Computed values

| Formula | Space group | Theory | Shear modulus μ [GPa] | Young modulus [GPa] | ν | Crystallographic density D<sub>x</sub> [g/cm3] | Bulk modulus B [GPa] | Universal elastic anisotropy (A<sub>U</sub>) | experimental value |
|---|---|---|---|---|---|---|---|---|---|
| VB3 | R-3m | r2SCAN meta-GGA | 235 | 550 | 0.17 | 4.46 | 276 | 0.06 | - |
| TaSe | No. 166 | r2SCAN+rVV10 | 26.8 | 70.0 | 0.30 | 10.3 | 49.0 | 2.2 | - |
| Sc<sub>6</sub>As<sub>2</sub>TeSe<sub>3</sub> | No. 12 | r2SCAN meta-GGA | 50.6 | 126 | 0.24 | 5.08 | 81.0 | 0.55 | - |
| La3Ni4Al2 | C2/m | r2SCAN meta-GGA | 21.2 | 58.6 | 0.38 | 6.55 | 80.2 | 1.9 | - |
| Ca<sub>3</sub>FeN<sub>3</sub> | No. 63 | r2SCAN meta-GGA | 49.9 | 127 | 0.27 | 3.40 | 93.8 | 0.39 | - |
| AgPt<sub>4</sub>Te<sub>8</sub> | No. 216 | r2SCAN+rVV10 | 21.1 | 56.5 | 0.34 | 8.84 | 58.4 | 0.58 | - |
| monoclinic CuF<sub>2</sub> | - | r2SCAN meta-GGA | 30.6 | 81.8 | 0.34 | 4.90 | 80.3 | 2.5 | density 4.85 g/cm³ |
| Ca2Mg(CO3)3 | P31c | r2SCAN meta-GGA | 31.2 | 84.1 | 0.35 | 2.80 | 89.8 | 1.4 | - |
| La<sub>2</sub>PdGa<sub>10</sub> | No. 139 | r2SCAN meta-GGA | 37.5 | 97.5 | 0.30 | 7.07 | 80.6 | 0.27 | - |
| Zn<sub>3</sub>Mn<sub>3</sub>O<sub>8</sub> | No. 12 | r2SCAN+U | 65.8 | 176 | 0.33 | 5.49 | 177 | 0.75 | - |
| spinel Zr<sub>3</sub>N<sub>4</sub> | - | r2SCAN meta-GGA | 90.7 | 239 | 0.32 | 5.74 | 216 | 0.32 | Zr3N4 (Pnma): Young's modulus 171.5 GPa (film, mean of five paired hardness and modulus readings); Zr3N4 (cubic (c-Zr3N4), I-43d): bulk modulus 219 GPa; Zr3N4 (phase not stated): density 5.9 g/cm³ |
| TiRhIn | No. 123 | r2SCAN meta-GGA | 67.0 | 173 | 0.29 | 8.67 | 139 | 0.45 | - |